DFT results

According to rSCAN, SnHg3S4 in P-43m has a calculated band gap of 0.5 eV. At the PBEsol+DMFT level, ScNb$_2$Zn in P4/mmm shows a calculated band gap of 0.0 eV. At the MN12-SX level, chalcopyrite AgAlTe$_2$ (at a pressure of 4 GPa) shows a calculated band gap of 2.5 eV. Experimentally, AgAlTe2 (I-42d) at ambient pressure has a band gap of 2.35 eV. According to PBEsol, AuNiIn in F$\bar{4}$3m has a calculated band gap of 0.0 eV.